Simulation summary

Cd5Zn2Te7 in R3m, neutral Te-on-Cd antisite (site 1 of 5), 42-atom cell / HSE06 / theoretical largest gap near EF: 1.296 eV / theoretical ε(lowest unoccupied) − ε(highest occupied): 1.296 eV
delafossite YCuO₂ in R3̄m, #166 / HSE06 / theoretical largest gap near EF: 4.154 eV / theoretical ε(lowest unoccupied) − ε(highest occupied): 4.154 eV; vs experimental value: YCuO2 (phase not stated): optical gap = 3.5 eV
Mg₂AlTaN₄ in Pmn2₁, #31 / HSE06 / theoretical largest gap near EF: 4.666 eV / theoretical ε(lowest unoccupied) − ε(highest occupied): 4.666 eV
BeZnS2 in I-42d, Cu substituting for Zn, 1 in 8 / HSE06 / theoretical largest gap near EF: 3.487 eV / theoretical ε(lowest unoccupied) − ε(highest occupied): 0.000 eV / largest atomic spin magnetic moment: 0.332 μB
bismuth sodium titanate in P4mm, #99 / r2SCAN / theoretical largest gap near EF: 2.829 eV / theoretical ε(lowest unoccupied) − ε(highest occupied): 2.829 eV; vs experimental value: Na0.5Bi0.5TiO3 (alloy, R3c): optical gap = 3.03 eV (ceramic, UV-visible)
Cd2HgTe3 in Cm, neutral Te vacancy (site 1 of 6), 36-atom cell / CAM-B3LYP+SOC / theoretical largest gap near EF: 3.477 eV / theoretical ε(lowest unoccupied) − ε(highest occupied): 3.477 eV
LiH₂N, neutral H-site vacancy (V_H) in a sheet, periodic cell with 48 atoms / HSEsol (remark: doubtful) / theoretical largest gap near EF: 2.453 eV
InCrGaF₆ in C2, #5 / HSE06 / theoretical largest gap near EF: 3.585 eV / theoretical ε(lowest unoccupied) − ε(highest occupied): 3.585 eV / largest atomic spin magnetic moment: 3.362 μB
BaAl2O4 in P6322 / DD-r2SCANH / theoretical largest gap near EF: 7.235 eV / theoretical ε(lowest unoccupied) − ε(highest occupied): 7.235 eV; vs experimental value: BaAl2O4 (P63): optical gap = 6.5 eV (roughly, at 10 K, by ultraviolet excitation spectroscopy, on a powder)
kesterite BeCu₂SnSe₄ / PBEsol (remark: doubtful) / theoretical largest gap near EF: 0.344 eV
ordered Mg₀.₅Zn₀.₅S in Pna2₁, #33 / DSH / theoretical largest gap near EF: 4.778 eV / theoretical ε(lowest unoccupied) − ε(highest occupied): 4.778 eV
Sr2OsO6 in P-3, neutral O interstitial, 27-atom cell / r2SCAN / theoretical largest gap near EF: 0.644 eV / theoretical ε(lowest unoccupied) − ε(highest occupied): 0.644 eV